formula; symmetry; system; method; result; observed
TaTi2Mo9; Immm, #71; -; EAM (force field); "isotropic shear modulus μ (Hill approximation) 103.1 GPa; E_Hill 267.6 GPa; frequency of the highest optical mode at Γ in the computed cell 295.8 cm-1; energy relative to the composition-weighted average of TiMo3 and TaMo3 in their Immm forms 2.019 meV per atom; Voigt-Reuss-Hill Poisson ratio ν_VRH 0.297; polycrystalline longitudinal sound velocity 6.027 km/s"; -
tantalum phosphide; I41md, #109; +0.8% isotropic strain within the (001) plane; HSE06; computed band gap 0.0 eV; unstrained TaP (I41md): band gap 0 eV (metallic, no gap)
SrErAu2Ga2; P-3m1, #164; -; MACE-MPA-0 (machine-learned potential); bulk elastic modulus 56 GPa; -
NiSiGe; F-43m, #216; -; LAK; "D(E) averaged from about 0.2 eV below to about 0.2 eV above EF 0.305 states/eV per atom; avg. Fermi velocity vF 7.708 10⁵ m/s"; -
ZrVCu; Imma; -; PBEsol; lowest zone-centre optic mode frequency (negative when imaginary) 95.31 cm-1; -
LuTi2Al2Ga2; Imm2, #44; -; PBEsol; bulk elastic modulus 105 GPa; -
wurtzite BP; P63mc; -2% biaxial strain in the (0001) plane; r2SCAN; "elastic strain energy 15.05 meV per atom; mean in-plane stress σ∥ (positive = tensile) -10.58 GPa"; -
orthorhombic tridymite (SiO2); C2221; -0.8% uniaxial strain along [100]; HSE06; "longest Si bond length in the first coordination shell 1.610 Å; mean transverse strain ε_trans -0.157 %"; -